Simulation summary

Q: What does r2SCAN+D3(BJ)-ATM give for CaYSe₂F (P4/nmm)?
A: The volume per atom is 22.5 Å3/atom.

Task: estimate the OFR2 result for D019 MoIr₃.
Answer: volume per atom 14.3 Å3/atom
In the lab, it shows a volume of 14.29 Å³/atom (diffraction).